Computed values

According to PBEsol, the Y₅Ir₄Ni (110) surface (space group P4/mmm, tetragonal) (7.1 Å slab) has a DOS near EF (about ±0.2 eV) of 0.597 states/eV per atom.
At the PBEsol level, palladium at the silver position (Pd_Ag) (site 1 of 2) in Ba₂Ag (space group P31m, trigonal) (1 in every 9 substituted) shows a DOS near EF (about ±0.4 eV) of 1.076 states/eV per atom.
According to r²SCAN+D3(BJ)-ATM, a neutral selenium-on-tungsten antisite defect (Se_W) (site 2 of 2) in TaW₂MoSe₈ (space group Cm, monoclinic) (24-site supercell, all Δμ = 0 relative to the elemental phases) has an E_form of 3.85 eV.
According to TM, the neutral strontium vacancy (V_Sr) in SrMg₂InGe (space group I4mm, tetragonal) (periodic cell with 25 atoms) has a DOS near EF (about ±0.4 eV) of 0.286 states/eV per atom.
According to r²SCANh, hexagonal diamond Si (space group P63/mmc) has a computed maximum gap around the Fermi energy of 1.110 eV and a computed highest occupied to lowest unoccupied eigenvalue gap of 1.110 eV. Experimentally, it has a band gap of 1.2 eV (4-layer polytype, optical transmission).
At the SCAN level, In substituting for Sb (site 1 of 2) in Ca8BiSb5 (space group I-4) (1 in 10) shows a DOS near EF (about ±0.4 eV) of 0.280 states/eV per atom.
At the PBEsol level, LaCe₃In₂Ge₄ (space group Amm2, orthorhombic) shows an atomic volume of 23.8 Å³ per atom.
At the LDA level, chlorine at the tellurium position (Cl_Te) (3-fold site) in a sheet of arsenic(III) telluride (Cl doping level: 16.7%) (remark: doubtful) shows an electron work function of 5.15 eV.
According to r²SCAN, oxygen at the nitrogen position (O_N) (site 2 of 3) in Cr₃N₂ (space group C2/m, monoclinic) (1 in every 18 substituted) has a ΔE_sub of -0.87 eV.
At the r²SCAN level, the Ag₂PO₄ (001) surface (space group Fddd, orthorhombic) (5.9 Å slab) shows a DOS near EF (about ±0.2 eV) of 0.709 states/eV per atom.
At the PBEsol level, neutral oxygen at an interstitial site (Oᵢ) in D03 triiron aluminide (supercell size: 32 atoms, chemical potential limit: Al-rich) shows an E_form of -0.72 eV.
At the HSE06 level, lutetium at the yttrium position (Lu_Y) in YCu₄ (space group I4/mmm, tetragonal) (Lu doping level: 16.7%) shows a DOS near EF (about ±0.4 eV) of 0.369 states/eV per atom.
According to PBEsol, the Hf₂Nb₂Zn (110) surface (space group I4/mmm, tetragonal) (9.4 Å slab) has a surface energy per unit area of 2.04 J m-2.
According to HSE06, a (100) thin film of NbPt (approximately 9 Å thick, with V on the outermost Nb sites) has a total magnetic moment per atom of 0.63 Bohr magnetons per atom.
According to PET-OMAD-S (machine-learned potential), a neutral Ir vacancy in Sr2IrN2 (space group I4/mmm) (25-atom cell, from the pure elements) (remark: doubtful: the cell isn't fully relaxed) has an E_form of 1.50 eV.
At the HSE06 level, the neutral scandium vacancy (V_Sc) in ScInGaN₃ (space group C2/m, monoclinic) (periodic cell with 24 atoms) shows a computed maximum gap around the Fermi energy of 1.172 eV, a computed highest occupied to lowest unoccupied eigenvalue gap of 0.000 eV, a net spin magnetic moment per cell of 3 Bohr magnetons and a highest spin magnetic moment among all atomic sites of 0.635 Bohr magnetons.
According to PBEsol, the (10-10) surface of La3RhPt2In3 (space group P-62m) (13.3 Å film) has an electron work function of 3.07 eV.
At the HSE06 level, the MgZn₂F₆ (101̄0) surface (space group P3̄1m, trigonal) (13.3 Å slab) shows an ionisation energy of 9.29 eV.
According to r²SCAN+rVV10, neutral nitrogen at an interstitial site (Nᵢ) in Co₂NiCuAl₄ (space group Amm2, orthorhombic) (32-site supercell, all Δμ = 0 relative to the elemental phases) (remark: doubtful: it includes the strain energy of another functional's geometry) has an E_form of 1.39 eV.
At the PBEsol level, Pt4Te3Se5 (space group Pm) shows an average distance d_avg from Te to the 3 nearest atoms of 2.663 Å and an average distance d_avg from Se to the 3 nearest atoms of 2.552 Å.
According to PBEsol, the (110) surface of WMoAl2 (space group P4mm) (11.4 Å film) has a surface energy per unit area of 2.09 J m-2.
According to PBEsol, a (110) thin film of Ti₃Fe₂Pd (approximately 8 Å thick, indexed in the ordered unit cell, with Co on the outermost Fe sites) has an average distance from each atom to its closest neighbor of 2.470 Å, a vertical height h between the lowest and highest atoms of 6.383 Å and a nearest-neighbor distance between a substituted site and the rest of the film of 2.366 Å.
At the HSE06 level, Na₂Ta₂Se₃Te (space group Cm, monoclinic) shows a computed VBM–CBM gap of 0.87 eV.
At the PBEsol level, the (101) surface of Nb5Ir4Pd (space group P4/mmm) (11.2 Å film) shows a DOS near EF (about ±0.2 eV) of 0.851 states/eV per atom.